- InSnGaF6 in P3: HSE06 hybrid DFT (remark: doubtful: it includes the strain energy of another functional's geometry) formation energy -2.3 eV/atom
- Rb2PdSSe in Cmc21, (100) surface, 3.7 Å film: DFT (PBEsol) ionization energy 3.0 eV
- SnSc2N in #194: optB88-vdW (remark: doubtful: it includes the strain energy of another functional's geometry) formation energy -1.4 eV/atom
- Ni5Pt2 (100) in #12, 4.0 Å film: MACE-MPA-0 (machine-learned potential) surface energy 2.2 J/m2
- ZrHf2SiC4 (11-20) in #156, 7.0 Å film: PET-OMat-S (machine-learned potential) surface energy 1.5 J/m2
- Ni2AlSiGe2 in P1: DFT-LDA (remark: doubtful: it includes the strain energy of another functional's geometry) energy of mixing from Ni2AlGe3 and Ni2AlSi3 in the C2221 structure 8.984 meV/atom
- RhCrHf2 (110) in #123, 4.5 Å film: DFT (PBEsol) work function 4.0 eV
- KH2NiPO5 in Pmn21, (100) surface, 5.5 Å film: HSE06 hybrid DFT electron affinity 2.2 eV
- MgSc2S4 thiospinel: DFT (PBEsol) density 2.723 g/cm³, mean distance to the nearest neighbour 2.473 Å, lattice constant a 10.57 Å, mean distance from Mg to its 4 nearest neighbours 2.437 Å; vs expt.: a = 10.627 Å (diffraction)
- NaCs2AsBr6 in #225, neutral interstitial Cu, 30-atom cell, from the pure elements: DFT (PBEsol) formation energy 1.3 eV
- Al9Cu4Ni2 in #164, neutral Ni self-interstitial, 45-atom cell: DFT-LDA density of states within about 0.4 eV of the Fermi level 0.237 states/eV per atom
- Ge2SbTe4 in C2/m, (110) surface, 7.8 Å film: HSE06 hybrid DFT calculated band gap 0.0 eV